Simulation summary

Crystal; Symmetry; System; experimental value; Method; Remark; Result
InGa₆As₆Sb; R3m, #160; at 6 GPa; -; HSE06; -; theoretical smallest direct gap 0.789 eV
La₂PbZrO₆; R3, #146; -; -; r²SCANh; -; "theoretical smallest direct gap 4.171 eV; median ħω of optical transitions 8.156 eV"
Mg₆TiSe₈; Fm-3m, #225; -; -; DD-RSH-CAM; -; "theoretical smallest direct gap 2.443 eV; median ħω of optical transitions 7.016 eV"
ZnInPTe; R3m, #160; -; -; r2SCAN; -; theoretical smallest direct gap 0.900 eV
chalcopyrite AgGaS₂; -; -; band gap = 2.64 eV (chalcopyrite, 298 K, direct); r2SCAN; -; theoretical smallest direct gap 1.490 eV
Sc₂O₃; Pbca, #61; +3.6% biaxial (100) strain at constant perpendicular cell length; unstrained Sc2O3 (Ia-3): band gap = 6.0 eV (approximate); HSE06; -; "theoretical smallest direct gap 5.706 eV; strain energy 35.69 meV atom⁻¹; average in-plane normal stress (+ tensile, − compressive) 12.72 GPa"
GeSe₂; I-42d, #122; -1.5% biaxial (110) strain at constant perpendicular cell length; unstrained GeSe2 (P21/c): band gap = 2.5 eV (crystalline); HISS; -; theoretical smallest direct gap 3.223 eV
Cd₃Zn₂Se₃Te₂; Cm, #8; ε_[100] = -2.25%, uniaxial; -; HSE06; -; theoretical smallest direct gap 1.394 eV
InAl₆Sb₇; R3, #146; same cell size and shape as InGa₆Sb₇; -; HSE06; -; "theoretical smallest direct gap 2.061 eV; orientationally averaged effective hole mass (harmonic average) 0.188 m_0"
In₄Al₃Sb₇; R3m, #160; R3m-ordered, unlike-pair fraction 14%; -; LDA; doubtful: the gap is so narrow that the bands may be crossed or inverted; theoretical smallest direct gap 0.058 eV
PbLa₂Nb₂O₉; I4/mmm, #139; same cell size and shape as BaLa₂Nb₂O₉; -; HSE06; -; theoretical smallest direct gap 3.422 eV
bromellite (BeO); -; under +1.8% shear between [11-20] and [1-100]; unstrained BeO (wurtzite, P63mc): band gap = 10.6 eV; DSH; -; theoretical smallest direct gap 11.48 eV
rock-salt CaO; Fm-3m; -1.2% uniaxial strain along [110]; unstrained CaO (NaCl structure, Fm-3m): smallest direct gap = 6.88 eV (2 K, at X); PBE0; -; theoretical smallest direct gap 6.440 eV
RbKSrCr₂O₈; R3m, #160; -; -; HLE16; -; theoretical smallest direct gap 2.932 eV
CS₂; P4₂/mnm, #136; +2.25% (001) biaxial strain; -; DD-RSH-CAM; -; theoretical smallest direct gap 6.051 eV
BeCuGaSe3; Cc; +1% biaxial strain in the (001) plane, other dimensions held; -; HSE06; -; "theoretical smallest direct gap 2.042 eV; strain energy 2.045 meV atom⁻¹; average in-plane normal stress (+ tensile, − compressive) 1.658 GPa"